First-principles data

Task: estimate the MS-PBEl result for Si2SnGe (space group Cc, #9).
Answer: calculated band gap 0.76 eV

Task: estimate the DFT-HSE06 result for Ta2VAlN2 (space group P4/nmm, #129).
Answer: calculated band gap 0.00 eV

In experiments on BaZr0.5Sn0.5O3 (alloy, Pm-3m), the band gap is 4.2 eV (UV-vis diffuse reflectance at room temperature).
Task: estimate the optB86b-vdW result for Ba2ZrSnO6 (space group Fm-3m, #225).
Answer: calculated band gap 4.01 eV

Q: What does DFT (LDA) give for Ta2V2GeSi (space group P4mm)?
A: The calculated band gap is 0.00 eV.

Experimentally, ZrNCl (R-3m) has a band gap of 3.0 eV.
Q: What does DFT (LDA) give for FeOCl-type ZrNCl?
A: The calculated band gap is 1.79 eV.

Task: estimate the DFT (LDA) result for Ga3P2As (space group Pmm2, #25).
Answer: calculated band gap 1.25 eV

Q: What does DFT-r2SCAN give for Ti2MoVN4 (space group P3m1, #156) (on the lattice of Cr2MoVN4)?
A: The calculated band gap is 0.00 eV.

Q: What does HSEsol give for Mg4GeSe5 (space group I4/m, #87) (remark: doubtful: the cell's symmetry or starting geometry may have kept it from a lower structure)?
A: The calculated band gap is 1.52 eV.

Experiment gives unstrained HfN (Fm-3m) a band gap of 0 eV (a metal, no gap).
Q: What does DFT-HSE06 give for rock salt HfN (space group Fm-3m, #225) (+1.6% uniaxial strain along [111])?
A: The calculated band gap is 0.00 eV.

Q: What does GW (G₀W₀@HSE06) give for RbAgSe (space group P63/mmc, #194)?
A: The calculated band gap is 1.26 eV.

Q: What does DFT-HSE06 give for B2NAs (space group I-42d, #122)?
A: The calculated band gap is 2.99 eV.

Q: What does DFT-HSE06 give for ScCa2BiO6 (space group R3, #146) (+1.12% shear strain between [0001] and [11-20])?
A: The calculated band gap is 3.86 eV.